DFT results

Ag2CdSnTe4 in I-42m, #121 / HSE / volume: 34.1 Å^3/atom
Ca2CuSi in Amm2, #38 / r²SCAN / volume: 24.1 Å^3/atom
Ir4Sb4TeSe3 in R3, #146 / PET-OMAD-S (machine-learned potential) / volume: 20.3 Å^3/atom
MgCeSn in I4/mmm, #139 / GGA-PBEsol / volume: 26.3 Å^3/atom
Sr2ZnSeO6 in Fm-3m, #225 / GGA-PBEsol / volume: 11.5 Å^3/atom
3R-gallium selenide / rev-vdW-DF2 / volume: 24.9 Å^3/atom; vs measured: GaSe (P63/mmc): volume 24.13 Å³/atom (diffraction)
Ta2AuAl in I4/mmm / SevenNet-l3i5 (machine-learned potential) / volume: 17.2 Å^3/atom
Hg3ZnS2Te2 in Amm2, #38 / PET-MAD-S 1.6+D3(BJ) (machine-learned potential) / volume: 28.3 Å^3/atom
Cd3STe2 in P3m1, #156 / Stillinger-Weber (force field) / volume: 30.7 Å^3/atom
titanium(IV) nitride in R-3m, #166 / r²SCAN / volume: 9.9 Å^3/atom
Heusler TiCo2Al, -1% uniaxial strain along [110] / r²SCAN / volume: 12.1 Å^3/atom
Ni7Cu in Fm-3m, #225 / EAM (force field) / volume: 11.0 Å^3/atom